First-principles data

* PbFCl-type barium hydride chloride: revTPSS (remark: doubtful: it includes the strain energy of another functional's geometry) formation energy from the elements -1.68 eV per atom
* fluorite-type cobalt disilicide, (111) face, 15.5-Å-thick slab: PBE average DOS within approximately ±0.2 eV of the Fermi level 0.483 states/eV per atom
* W2MoSi6 [Fmmm], (001) surface, 13.7 Å film: PBE surface energy σ 2.29 J/m²
* VAu4 [I4/m]: PBEsol average DOS within approximately ±0.2 eV of the Fermi level 0.898 states/eV per atom, spin polarisation in the vicinity of the Fermi level 71.32 %, maximum spin magnetic moment on a single atom 1.655 μB [observed: ordered moment = 1 μB (for V, pulsed-field magnetization)]
* wolfram (W) [Im3̄m, no. 229]: PBEsol average DOS within approximately ±0.4 eV of the Fermi level 0.483 states/eV per atom, isotropically averaged Drude plasma energy 7.760 eV, orientationally averaged ρλ figure of merit 7.956 10⁻¹⁶ Ω m² [observed: plasma energy = 6.4 eV; W (Im-3m): product of resistivity and mean free path = 10.1 10⁻¹⁶ Ω m² (film, by Fuchs' model, Fuchs-Sondheimer fit of resistivity against thickness)]
* Al2CoCu [P4/mmm], (110) surface, 8.0 Å film: PBEsol surface energy σ 1.79 J/m²
* Mo₂Co₂NiSi₄ [P3m1, no. 156]: PBEsol formation energy from the elements -0.25 eV per atom
* Ta₂AsPO₁₀ [C2, no. 5]: r²SCAN (remark: doubtful) hole eff. mass (directional harmonic avg.) 3.181 m_e
* A15 Nb₃Pb, neutral H in an interstitial position, 32-site supercell: PBE maximum host-atom displacement 0.112 Å
* TiMnZnPb [Pmm2, no. 25]: PBE average DOS within approximately ±0.2 eV of the Fermi level 0.807 states/eV per atom, spin polarisation in the vicinity of the Fermi level 10.10 %, maximum spin magnetic moment on a single atom 2.896 μB
* Ga₃Al₃As₅Sb [P1, no. 1], neutral Sb-on-Al antisite defect (site 2 of 3), pure-element reservoirs, 24-atom supercell: MACE-MPA-0 (machine-learned potential) E_f 1.60 eV
* YSc₂In₂N₅ [I4mm, no. 107]: PBE second-order elastic constant C13 117.3 GPa, second-order elastic constant C33 256.0 GPa, second-order elastic constant C44 118.9 GPa, polycrystalline Poisson's ratio ν (Hill average) 0.240, longitudinal sound velocity vl (polycrystalline) 7.089 km s⁻¹, isotropic aggregate VS 4.145 km s⁻¹
* MnPt₂Ni₉ [P2/m, no. 10], neutral vacancy on the Pt sublattice, pure-element reservoirs, 24-atom supercell: r²SCAN (remark: doubtful: it includes the strain energy of another functional's geometry) E_f 1.95 eV
* In2AlSb3 [I-4m2], neutral In vacancy, 30-atom cell, from the pure elements: PBE (remark: doubtful: it includes the strain energy of another functional's geometry) E_f 1.69 eV
* BiSbSe₂Te [P2/m, no. 10]: LDA Hill-averaged shear modulus GH 27.60 GPa, E_Hill 68.78 GPa, polycrystalline Poisson's ratio ν (Hill average) 0.246
* TaNb2BiO10 [Amm2], Hf substituting for Nb (site 1 of 2), 1 in 4: HSE06 calculated energy separation between the highest filled and lowest empty states 0.681 eV, M_tot per cell 1 μB, maximum spin magnetic moment on a single atom 0.235 μB
* Hf₄ZrSe₁₀ [C2/m, no. 12], free-standing 2D crystal, 2-layer: r2SCAN+D3(BJ) calculated band gap 0.84 eV
* GaSbTe₃ [R3m, no. 160]: PBE+D3(BJ) atomic volume 28.5 Å³ per atom
* TiTaGe2Si2 [C2]: PBEsol atomic volume 14.8 Å³ per atom
* sodium nitrite (NaNO₂) [Imm2, no. 44], (010) face, 13.7-Å-thick slab: PBE surface energy σ 0.31 J/m²
* Ga₄PSb₃ [Amm2, no. 38]: LDA formation energy from the elements -0.15 eV per atom
* RuFe, thin (110)-oriented layer, film thickness ~8 Å: LDA net magnetization 1.32 μB/atom
* MoSSe [P3̄m1, no. 164]: r2SCAN+D3(BJ) formation energy from the elements -0.89 eV per atom
* Sn2GeSi3N8 [Pm], neutral H interstitial, 28-atom cell, from the pure elements: r²SCAN E_f 0.50 eV